Crystal & Space group & Method & Remark & Result & lab value \\
\hline
hexagonal MoFeRa2O6 & P-6m2, No. 187 & r2SCAN & - & largest atom-resolved magnetic moment 3.60 μ_B; saturation magnetization 0.31 T; magnitude of the spin polarisation P at the Fermi energy 100 %; FM stabilisation energy against the most favourable competing order 15 meV per magnetic atom & - \\
La$_{4}$Te$_{3}$I & C2/m & r2SCAN & - & largest atom-resolved magnetic moment 0.22 μ_B; saturation magnetization 0.00 T; magnitude of the spin polarisation P at the Fermi energy 0.0 %; FM stabilisation energy against the most favourable competing order -3 meV per magnetic atom & - \\
Na$_{2}$FeTeO$_{6}$ & C2 & r2SCAN+U & the magnetic order is undecided & largest atom-resolved magnetic moment 3.45 μ_B; saturation magnetization 0.38 T; FM stabilisation energy against the most favourable competing order 0.0 meV per magnetic atom & - \\
Nb$_{2}$FeSi$_{2}$ & C2/m & r2SCAN & - & largest atom-resolved magnetic moment 1.15 μ_B; saturation magnetization 0.00 T; magnitude of the spin polarisation P at the Fermi energy 0.0 %; FM stabilisation energy against the most favourable competing order -31 meV per magnetic atom & - \\
K$_{2}$Os$_{2}$O$_{3}$F$_{9}$ & R3 & r2SCAN+rVV10 & the magnetic order is undecided & largest atom-resolved magnetic moment 1.40 μ_B; saturation magnetization 0.16 T; FM stabilisation energy against the most favourable competing order 0.0 meV per magnetic atom & - \\
Mn2Fe5O12 & R-3 & r2SCAN+U & - & largest atom-resolved magnetic moment 3.97 μ_B; saturation magnetization 0.00 T; magnitude of the spin polarisation P at the Fermi energy 100 %; FM stabilisation energy against the most favourable competing order -121.1 meV per magnetic atom & - \\
Na$_{2}$NiTcO$_{4}$ & P2/m & r2SCAN+U & the magnetic order is undecided & largest atom-resolved magnetic moment 1.69 μ_B; saturation magnetization 0.00 T; FM stabilisation energy against the most favourable competing order -37 meV per magnetic atom & - \\
Rb$_{2}$Fe$_{2}$O$_{5}$ & C2/m & r2SCAN+U & - & largest atom-resolved magnetic moment 2.98 μ_B; saturation magnetization 0.00 T; FM stabilisation energy against the most favourable competing order -77 meV per magnetic atom & - \\
Mn$_{2}$O(PO$_{4}$) & I4$_{1}$/amd & PBE & - & largest atom-resolved magnetic moment 3.68 μ_B; saturation magnetization 0.00 T; magnitude of the spin polarisation P at the Fermi energy 0.0 %; FM stabilisation energy against the most favourable competing order -69 meV per magnetic atom & - \\
Ba$_{3}$Mn$_{4}$Ni$_{2}$P$_{6}$ & I4/mmm & r2SCAN & - & largest atom-resolved magnetic moment 3.67 μ_B; saturation magnetization 0.00 T; magnitude of the spin polarisation P at the Fermi energy 0.0 %; FM stabilisation energy against the most favourable competing order -512 meV per magnetic atom & - \\
La$_{2}$Mn$_{2}$O$_{3}$Se$_{2}$ & I4/mmm & r2SCAN & - & largest atom-resolved magnetic moment 3.92 μ_B; saturation magnetization 0.00 T; FM stabilisation energy against the most favourable competing order -172 meV per magnetic atom & ordered moment 4.147 μB (for Mn, 6 K, neutron powder diffraction) \\
Li$_{2}$NiS$_{2}$ & P$\bar{3}$m1 & r2SCAN+rVV10 & - & largest atom-resolved magnetic moment 1.48 μ_B; saturation magnetization 0.00 T; FM stabilisation energy against the most favourable competing order -7 meV per magnetic atom & - \\